With DFT (PBEsol), we obtain for MgSnBi2 (R3m) a mean atomic volume of 30.7 Å³ per atom. Calculations on the zirconium tantalum germanide ZrTa3Ge4 (Pmm2) with DFT (PBE) yield a density ρ of 10.86 g cm⁻³, a mean nearest-neighbor separation of 2.750 Å, a lattice parameter a of 3.167 Å, a lattice constant b of 8.494 Å, a c lattice constant of 5.256 Å and a mean distance between the germanium site and the 10 closest atoms of 2.895 Å. Calculations on Ga4SeS3 (Pm) with r2SCAN meta-GGA yield a mean atomic volume of 23.7 Å³ per atom. With DFT-LDA, we obtain for NaNbO2S (P4/mmm) (20 GPa) a calculated bandgap energy of 0.78 eV. With PET-MAD-S 1.6 (machine-learned potential), we obtain for intermetallic LiAg5Pb2 (Pm) a compression modulus of 59 GPa. Calculations on Sc2Hf3C4B (R3m) with MACE-MPA-0 (machine-learned potential) yield an elastic tensor component C44 of 117.8 GPa. With DFT (PBE), we obtain for intermetallic LiTiPd2 (Fm-3m) a calculated bandgap energy of 0.00 eV. When unstrained ZrO2 (P42/nmc) is measured, the volume is 11.16 Å³/atom (diffraction). With DFT (PBEsol), we obtain for zirconium dioxide (P42/nmc) (uniaxially strained by +1.2% along [001]) a mean atomic volume of 11.2 Å³ per atom.